Compound  Space group  Functional  Volume [Å³ per atom]  lab value
Pb₄AuRh  #97  LDA  23  -
Ru₂LaP₂  #139  PBE  18  -
In₂SSe₂  #8  PET-OMAD-S+D3(BJ) (machine-learned potential)  23  -
rocksalt indium nitride  #225  MACE-MPA-0 (machine-learned potential)  13  InN (P63mc): volume = 15.39 Å³/atom (diffraction)
SnMg₂SiN₄  #6  PBEsol  12  -
Zn₃Hg₂MgO₆  #5  PBEsol  14  -
TiWN  P3m1  PBEsol  12  -
CdCaAsBr  #187  PET-OMAD-S (machine-learned potential)  30  -
disilicon dinitride oxide  #44  PBE  12  Si2N2O (Cmc21): volume = 11.70 Å³/atom (diffraction)
strontium chloride  #58  r2SCAN  34  SrCl2 (Fm-3m): volume = 28.23 Å³/atom (diffraction)
Be₃PBi  #25  PBEsol  16  -
HZO  #11  PBE  11  -
SnPb₂GeCl₈  #6  PET-OMat-S (machine-learned potential)  30  -
AlInNSb  #156  PBEsol  21  -
CdMg₃  #194  PET-OMAD-S (machine-learned potential)  21  -
rock-salt LaSe  Fm-3m  MACE-MPA-0 (machine-learned potential)  28  volume = 27.65 Å³/atom (diffraction)
FeCo  #67  MACE-MPA-0 (machine-learned potential)  12  FeCo (Pm-3m): volume = 11.66 Å³/atom (diffraction)
HgZnTe₂  #160  PBE  33  -
InNaSeTe  #12  PBEsol  28  -
InBGaAl₂P₅  #160  PBEsol  20  -
SrPbHfRuO6  Pmmm  PBE  13  -
SnGeSi₂O₈  #1  SevenNet-0 (machine-learned potential)  18  -
antimony selenide  #62  PET-OMat-S+D3(BJ) (machine-learned potential)  26  volume = 27.09 Å³/atom (diffraction)
Ga₃PAs₂  #156  SevenNet-l3i5 (machine-learned potential)  23  -